Cs2Hg3S4 (space group Ibam) / r2SCAN / computed smallest valence-to-conduction band separation at the same k-point 2.27 eV; vs experiment: band gap 2.81 eV (direct)
PtAs2 (space group Pa-3) / B3LYP / volume 18.8 Å^3/atom; vs experiment: volume 17.70 Å³/atom (diffraction)
CsCl-type CsI / RPBE / P-wave velocity 1.69 km s⁻¹ / transverse speed of sound 0.889 km s⁻¹ / θ_Debye 70.1 K; vs experiment: longitudinal speed of sound 2.225 km/s (CsCl type, 286 K, Hill average of single-crystal elastic constants, ultrasonic pulse), transverse speed of sound 1.276 km/s (CsCl type, 286 K, Hill average of single-crystal elastic constants, ultrasonic pulse), Debye temperature 115 K (from elastic constants)
cubic Ag (space group Fm-3m, cubic) / HSE06+D3 / volume 16.5 Å^3/atom; vs experiment: volume 17.05 Å³/atom (293 K, diffraction)
L21 Co2MnSi / r2SCAN0 / local spin moment on Co 1.72 μB / local spin moment on Mn 3.88 μB; vs experiment: ordered moment 0.75 μB (Heusler, for Co), ordered moment 3.6 μB (L21, for Mn)
matlockite-type BrFPb / vdW-DF-cx / incompressibility 48 GPa
orthorhombic H3O6RbSe2 (space group P212121, orthorhombic) / BLYP / length of lattice vector a 6.207 Å / lattice parameter b 6.785 Å / c-axis length 18.646 Å; vs experiment: a = 5.899, b = 6.243, c = 17.909 Å (diffraction, on the paper's own axes)
Fe5O12Y3 garnet / HSE06 / G_iso 78.8 GPa / E (polycrystalline average) 204 GPa / effective isotropic Poisson ratio 0.293 / elastic stiffness constant C11 270 GPa / elastic stiffness constant C12 112 GPa / elastic stiffness constant C13 112 GPa; vs experiment: shear modulus 78 GPa, Young's modulus 200 GPa (garnet), Poisson's ratio 0.29, C11 268 GPa (298 K, ultrasonic velocities), C12 107.7 GPa (garnet, single crystal, 300 K)
alpha-BiB3O6 (space group C2) / HSEsol / elastic stiffness constant C33 134 GPa / elastic stiffness constant C44 10.2 GPa / elastic stiffness constant C66 72.8 GPa
α-IrLi2O3 (space group C2/m, monoclinic) / optB86b-vdW / local spin moment on Ir 0.51 μB; vs experiment: ordered moment 0.4 μB (for Ir, 5.9 K, neutron powder diffraction)
NdVO4 (space group I41/amd), on the r2SCAN structure / CAM-B3LYP (remark: 4f levels left out) / computed smallest valence-to-conduction band separation at the same k-point 7.66 eV; vs experiment: optical gap 3.72 eV (zircon, single crystal, 298 K, direct, optical absorption)
rock salt FRb / PBEsol / elastic stiffness constant C33 59.9 GPa / elastic stiffness constant C44 10.5 GPa / elastic stiffness constant C66 10.5 GPa; vs experiment: C44 9.1 GPa (rock salt, single crystal)
c-N4Zr3, structure relaxed at the r²SCAN level / G0W0@PBE / computed band gap 1.46 eV; vs experiment: band gap 1.6 eV (cubic (c-N4Zr3))
monoclinic B6Ba2H4O13 (space group P21, monoclinic), structure relaxed at the r²SCAN level / G0W0@r2SCAN / computed smallest valence-to-conduction band separation at the same k-point 8.66 eV
benitoite-type BaO9Si3Ti / PET-MAD, Reuss's bound at 300 K, on a structure that the potential relaxed and DFT didn't / incompressibility 110 GPa; vs experiment: bulk modulus 117.9 GPa (benitoite, low-pressure hexagonal, single crystal, single-crystal X-ray diffraction compression)
spinel CdIn2S4, structure relaxed at the r²SCAN level / HISS / computed smallest valence-to-conduction band separation at the same k-point 2.88 eV; vs experiment: smallest direct gap 2.47 eV (300 K, photovoltaic effect)
zircon-type O4SiZr / revPBE+D3 / enthalpy of formation -3.09 eV atom⁻¹; vs experiment: formation enthalpy -2033.4 kJ/mol (zircon)
HoFeO3 (space group Pnma) / PBE+D3 (remark: in its own antiferromagnetic order; 4f moments left out) / magnetic moment per atom 0.00 μB per atom; vs experiment: saturation moment per atom 0.0082 μB (orthoferrite, in a saturating field, weak ferromagnetic moment of canted antiferromagnet)
2H-S2Sn / PET-OMATPES (a learned potential that was trained on r2SCAN), at its own relaxed structure and not DFT's / volume 24.4 Å^3/atom
hexagonal LuMnO3 (space group P63cm, hexagonal) / r2SCAN+D4 / magnetic moment per atom 0.27 μB per atom
rock salt ClK (space group Fm-3m, cubic) / rVV10 / volume 30.3 Å^3/atom; vs experiment: volume 31.08 Å³/atom (298 K, diffraction)
monoclinic Li2O3Zr / PET-OMATPES (a learned potential that was trained on r2SCAN), at its own relaxed structure and not DFT's / enthalpy of formation -2.98 eV atom⁻¹; vs experiment: formation enthalpy -1760.2 kJ/mol (298.15 K)
monoclinic Cu2O2Pb (space group C2/c, monoclinic) / BLYP / computed smallest valence-to-conduction band separation at the same k-point 1.04 eV; vs experiment: band gap 1.7 eV (powder, optical measurement)
tetragonal Ge3V5 (space group I4/mcm, tetragonal) / HSEsol / volume 13.7 Å^3/atom; vs experiment: Ge3V5 (P63/mcm): volume 14.23 Å³/atom (diffraction)